First-principles data

Crystal  Symmetry  Case  Theory  Remark  Result  observed
RuPtO4  I41md  neutral Pt vacancy defect, 24 atoms per supercell  PBEsol  -  N(E) within ~0.4 eV of EF 0.548 states/eV per atom  -
Ti2PdCu2Zn2  R-3m  -  r2SCAN  -  V/N 13.9 Å^3/atom  -
Y8ZnAl2  P-1  La replacing Y (next to 2 Al, 10 Y and 1 Zn), 1-in-24 replacement  HSE06  -  N(E) within ~0.4 eV of EF 0.771 states/eV per atom  -
ScFe4Ga  F-43m  neutral Sc vacancy defect, 24 atoms per supercell  HISS  -  N(E) within ~0.4 eV of EF 0.348 states/eV per atom; spin polarization around the Fermi energy -15.23 %; cell spin magnetic moment 44.89 Bohr magnetons; highest spin moment of any atom 3.092 Bohr magnetons  -
HfZr3NbN5  Cm  O replacing N (site 5 of 5), 1-in-15 replacement  r2SCAN  -  substitution energy -1.56 eV  -
Y5PtTe4  Fmmm  Lu replacing Y (next to 6 Te), 1-in-15 replacement  SG4  -  N(E) within ~0.4 eV of EF 0.591 states/eV per atom  -
Pd6Au5Al  Immm  neutral Pd vacancy defect (next to 1 Al, 7 Au and 5 Pd), supercell size: 24 atoms, reference: pure elements  HSE06  doubtful: it includes the strain energy of another functional's geometry  energy of formation 1.17 eV  -
Zn2AlNO2  Cmc21  -  HSE06  -  enthalpy of formation -1.58 eV per atom  -
Fe4ZnGa  C2/m  (010) surface, 4.0 Å film  PBEsol+SOC  -  N(E) within ~0.2 eV of EF 0.950 states/eV per atom; highest spin moment of any atom 2.618 Bohr magnetons; max. abs. orbital moment on a single atom 0.076 Bohr magnetons  -
Ca2Pt2Sn  C2/m  As replacing Sn, 1-in-6 replacement  rev-vdW-DF2  doubtful: it includes the strain energy of another functional's geometry  substitution energy -0.40 eV  -
Mg2Ga  P63/mmc  -  MS2  -  V/N 20.3 Å^3/atom  Mg2Ga (P-62c): volume = 20.15 Å³/atom (diffraction)
wurtz-stannite Cu2CdSiS4  -  Fe replacing Cu, 1-in-8 replacement  M05  -  theoretical energy gap between occupied and unoccupied states 1.690 eV; cell spin magnetic moment 3 Bohr magnetons; highest spin moment of any atom 2.822 Bohr magnetons  -
MgScZr2  -  (110) film, about 9 Å thick  HISS+SOC  -  N(E) within ~0.2 eV of EF 0.999 states/eV per atom  -
YPt9Ga2  P4/mmm  neutral Ga vacancy defect, supercell size: 24 atoms, reference: pure elements  r2SCAN  -  energy of formation 2.63 eV  -
YNiCuZn  R3m  neutral Zn vacancy defect, 32 atoms per supercell  PBEsol  -  N(E) within ~0.4 eV of EF 0.563 states/eV per atom  -
Mg4Co(001)  C2/c  film 11.7 angstroms in thickness  HISS  -  magnetic moment per atom 0.34 μB per atom  -